{"compound": "δ-H₄NBr", "system": "(110) slab, 14.0 Å thick film", "method": "PBE0@PBE", "computed E_g^dir [eV]": 5.689}
{"compound": "ordered Mg₀.₇₅Zn₀.₂₅O", "space_group": "Pmm2", "system": "substitutional fluorine impurity at the oxygen site (site 3 of 4), 1-in-16 replacement", "method": "DFT (PBEsol)", "computed maximum gap around the Fermi energy [eV]": 1.657, "computed energy gap between occupied and unoccupied states [eV]": 0.000}
{"compound": "Ru₃NiSi₈", "space_group": "Pm3̄m", "method": "DFT (r2SCAN)", "remark": "doubtful: it includes the strain energy of another functional's geometry", "E_form [eV atom⁻¹]": -0.30}
{"compound": "ordered W₀.₅Mo₀.₅O₂", "system": "substitutional chromium impurity at the molybdenum site in a sheet, 1-in-6 replacement", "method": "AM05", "remark": "doubtful", "electron affinity [eV]": 5.57}
{"compound": "L12 MnNi₃", "system": "(111) slab, 8.1 Å thick film", "method": "PW91", "remark": "doubtful: it includes the strain energy of another functional's geometry", "γ_surf [J/m^2]": 2.36}
{"compound": "CdHg4ZnSe6", "space_group": "Cm", "system": "(010) surface, 6.4 Å film", "method": "PBE+D3(BJ)", "computed band gap [eV]": 1.34}
{"compound": "tantalum carbide", "system": "(001) surface slab, thickness ≈ 11 Å", "method": "BLYP", "work function Φ [eV]": 3.34}
{"compound": "NiPtFe₆", "space_group": "P6̄m2", "method": "DFT (PBEsol)", "remark": "doubtful: it relaxed to a cell whose proportions differ from the given one's by over 8%", "total magnetic moment per atom [μ_B/atom]": 0.77}
{"compound": "CoFe₃", "space_group": "Cmmm", "system": "(010) slab, 6.0 Å thick film", "method": "DFT (PBE)", "total magnetic moment per atom [μ_B/atom]": 2.44}
{"compound": "Pb₃S₂Se", "space_group": "C2/m", "system": "substitutional bismuth impurity at the lead site (next to 3 S and 3 Se), 16.7% Bi-doped", "method": "DFT (PBEsol)", "lattice constant a [Å]": 18.25, "unit-cell parameter b [Å]": 4.359, "unit-cell parameter c [Å]": 8.187, "mean dopant–neighbour distance over the 6 closest atoms [Å]": 2.923, "ΔV/V (per-atom volumes) [%]": -0.518}
{"compound": "Rh", "space_group": "Fm-3m", "system": "(110) surface, 4.0 Å film", "method": "DFT (LDA)", "work function Φ [eV]": 4.79, "observed": "work function 4.8 eV ((110) face)"}
{"compound": "ordered PbS₀.₅Se₀.₅", "space_group": "P4/nmm", "system": "(100) slab, 8.5 Å thick film", "method": "DFT (LDA)", "electron affinity [eV]": 3.75}
{"compound": "1T-platinum ditelluride", "system": "(101̄0) slab, 14.0 Å thick film", "method": "DFT (PBE)", "work function Φ [eV]": 4.87, "observed": "PtTe2 (1T, P-3m1): work function 4.65 eV (single crystal, (001) face, ultraviolet photoelectron spectroscopy)"}
{"compound": "AgYCaGe", "space_group": "C2/m", "system": "(100) slab, 16.6 Å thick film", "method": "rev-vdW-DF2", "remark": "doubtful: it includes the strain energy of another functional's geometry", "γ_surf [J/m^2]": 0.79}
{"compound": "rhombohedral bismuth triiodide", "system": "ultrathin sheet, thickness of 2 layers", "method": "rev-vdW-DF2", "ionisation energy [eV]": 6.53, "observed": "BiI3 (R-3): ionisation energy 6.3 eV (film, ultraviolet photoelectron spectroscopy)"}
{"compound": "GeBiSbTe₄", "space_group": "R3m", "system": "ultrathin sheet, thickness of 2 layers", "method": "DFT (LDA)", "remark": "doubtful", "ionisation energy [eV]": 4.89}
{"compound": "Ga₃InTe₂Se₂", "space_group": "P3m1", "method": "RPBE+D3", "computed maximum gap around the Fermi energy [eV]": 0.253, "computed energy gap between occupied and unoccupied states [eV]": 0.253}
{"compound": "Zr2AlN", "space_group": "P63/mmc", "system": "(10-10) surface, 5.6 Å film", "method": "PET-OMat-S (machine-learned potential)", "γ_surf [J/m^2]": 1.80}
{"compound": "Pd3P", "space_group": "Pnma", "method": "PW91", "mean density of states in a window of roughly ±0.4 eV centred on E_F [states/eV per atom]": 0.376}
{"compound": "ZrHfCN", "space_group": "R3m", "system": "substitutional boron impurity at the nitrogen site (next to 6 Hf), 1-in-8 replacement", "method": "DFT (PBEsol)", "substitution energy [eV]": 2.50}
{"compound": "Cu₂CsI₃", "space_group": "Cmcm", "system": "neutral iodine-site vacancy (4-fold site), 24 atoms per supercell, pure elements as reference", "method": "PBEsol+D3(BJ)-ATM", "remark": "doubtful: it includes the strain energy of another functional's geometry", "formation energy E_f [eV]": 3.12}
{"compound": "MgZnO2", "space_group": "Pmc21", "system": "(010) surface, 16.8 Å film", "method": "DFT (PBEsol)", "computed band gap [eV]": 1.66, "observed": "MgZnO2 (alloy, P63mc): band gap 4.5 eV (film)"}
{"compound": "indium monosulfide", "space_group": "P6₃/mmc", "method": "DFT (LDA)", "V/N [Å^3/atom]": 25.2, "observed": "InS (Pnnm): volume 23.29 Å³/atom (diffraction)"}
{"compound": "Ti₂LaKO₆", "space_group": "Amm2", "system": "substitutional chlorine impurity at the oxygen site (site 3 of 3), 1-in-18 replacement", "method": "DFT (PBE)", "lattice constant a [Å]": 8.575, "unit-cell parameter b [Å]": 5.556, "unit-cell parameter c [Å]": 5.560, "mean dopant–neighbour distance over the 2 closest atoms [Å]": 2.432, "ΔV/V (per-atom volumes) [%]": 7.694}
{"compound": "TiZrGe₂O₈", "space_group": "Immm", "method": "DFT (r2SCAN)", "E_form [eV atom⁻¹]": -2.60}
{"compound": "B3 zinc oxide", "system": "(110) slab, 9.7 Å thick film", "method": "DFT (PBEsol)", "electron affinity [eV]": 4.91, "observed": "ZnO (wurtzite, P63mc): electron affinity 4.35 eV"}
{"compound": "Ga2SeS", "space_group": "P3m1", "system": "sheet, 2 layers", "method": "r2SCAN+D3(BJ)", "remark": "doubtful", "ionisation energy [eV]": 6.09}
{"compound": "wurtzite magnesium oxide", "space_group": "P6₃mc", "method": "DFT (PBEsol)", "V/N [Å^3/atom]": 11.9, "observed": "MgO (Fm-3m): volume 9.34 Å³/atom (296 K, diffraction)"}
{"compound": "NbScSi₄", "space_group": "F222", "method": "DFT (PBEsol)", "lattice constant a [Å]": 4.911, "unit-cell parameter b [Å]": 8.402, "unit-cell parameter c [Å]": 8.756, "theoretical density [g/cm3]": 4.599, "average nearest-neighbour interatomic distance [Å]": 2.590, "shortest interatomic contact [Å]": 2.572}
{"compound": "ZnMg₆O₇", "space_group": "C2/m", "system": "neutral zinc-on-magnesium antisite (site 2 of 3), 42 atoms per supercell, pure elements as reference", "method": "DFT (PBEsol)", "formation energy E_f [eV]": 2.83}
{"compound": "ordered GeSe₀.₅Te₀.₅", "space_group": "Cm", "system": "(010) slab, 12.1 Å thick film", "method": "HSE06@PBE", "electron affinity [eV]": 3.98}
{"compound": "NbS₂Br₂", "space_group": "P1̄", "system": "ultrathin sheet, 1-layer-thick film", "method": "r2SCAN+D3(BJ)", "electron affinity [eV]": 3.97}